crystal  symmetry  system  theory  remark  result  experimental value
FeCo4Ni  P3m1  -  SevenNet-l3i5 (machine-learned potential)  -  incompressibility 205 GPa  -
WTi5  C2/m  -  PBEsol  -  DOS near E_F (about ±0.2 eV) 1.423 states/eV per atom; Hill shear modulus 47.59 GPa; Young's modulus (Voigt–Reuss–Hill average) 127.5 GPa; isotropic Poisson ratio (VRH) 0.340; longitudinal sound velocity v_l (polycrystalline) 5.225 km/s; transverse wave speed c_T in a polycrystalline solid 2.575 km/s  -
LiNbO3-type ZnTiO3  R3c  (0001) in-plane biaxial strain of -1.5%  r2SCAN  -  energy difference ΔE with respect to the unstrained lattice 5.887 meV/atom; ⟨σ_∥⟩ (tension positive) -6.190 GPa  -
TaNi5  Cmmm  in the unit cell of VNi5  HISS  -  DOS near E_F (about ±0.2 eV) 0.367 states/eV per atom  -
YPt3P  I4mm  -  MACE-MPA-0 (machine-learned potential)  without LO-TO splitting  highest phonon wavenumber at q = 0 (without LO–TO splitting) 427 cm-1  -
Pb3CdTe3S  Pmmm  -  HSE06  -  mean atomic volume 31.1 Å³ per atom  -
W2B  I4/mcm  -  HSE06  -  mean atomic volume 12.2 Å³ per atom  volume = 12.26 Å³/atom (diffraction)
Y3ScO  Pm-3m  -  WC  -  isotropic Poisson ratio (VRH) 0.304  -
SrZn3Al4  P4/mmm  -  PET-MAD-S 1.6 (machine-learned potential)  -  C44 54.53 GPa; isotropic Poisson ratio (VRH) 0.231; longitudinal sound velocity v_l (polycrystalline) 5.404 km/s; transverse wave speed c_T in a polycrystalline solid 3.197 km/s; Debye temperature (elastic) 394.3 K  -
Hf6PtAl2  P-62m  (11-20) in-plane biaxial strain of -3%  SevenNet-0 (machine-learned potential)  -  energy difference ΔE with respect to the unstrained lattice 9.427 meV/atom; ⟨σ_∥⟩ (tension positive) -2.598 GPa  -
β-Co2As2O7  -  -  TM  doubtful  conduction-band effective mass 6.83 m0  -
LiAuP2  C2/m  -  LDA  doubtful: the gap is so narrow that the bands may be crossed or inverted  theoretical direct gap E_g,dir 1.230 eV  -
delafossite AgAlO2  R-3m  -  r2SCAN  -  C44 17.80 GPa; isotropic Poisson ratio (VRH) 0.336  -
HfAuIn  P4/nmm  -  r2SCAN  -  theoretical band gap E_g 0.00 eV  -
Au4SnPbSb4  C2/m  -  PBEsol  -  mean atomic volume 24.0 Å³ per atom  -
ordered Ga0.25Al0.75P0.75Sb0.25  Cm  -  r2SCAN+SOC  -  theoretical band gap E_g 0.61 eV  -